| crystal | space group | case | method | volume [A^3/atom] | experiment |
|---|---|---|---|---|---|
| hexagonal trilithium phosphide | - | -2% biaxial strain in the (0001) plane | PBEsol+D3 | 13.5 | unstrained Li3P (P63/mmc): volume 14.63 Å³/atom (167 K, diffraction) |
| HfTa₃Al₂C₂ | P3m1 | - | LDA | 14.3 | - |